DFT-HSE06 predicts that monoclinic Al1 As4 In4 P1 in Cm ((001)-plane biaxial strain: +2%) has a computed E_g (direct) of 0.805 eV. HSE06+D3(BJ) predicts that C6H4ClNO in P21 has a computed E_g (direct) of 1.952 eV. DFT-HSE06 gives rhombohedral Al2 Ga4 In1 Sb7 in R3m a computed E_g (direct) of 0.625 eV. HSEsol gives monoclinic Bi1 O4 Ta1 in P2/c a computed E_g (direct) of 3.831 eV and a reciprocal of the direction-averaged inverse hole effective mass of 0.795 m0. In the lab, Bi1 O4 Ta1 (P-1) shows a band gap of 2.77 eV (powder, UV-visible diffuse reflectance).